How well do first-principles methods describe C2H6N4S (C2/c)?

Volume: calculated: r²SCAN+rVV10 9.25 Å³/atom | lab: 9.82 Å³/atom (295 K, diffraction)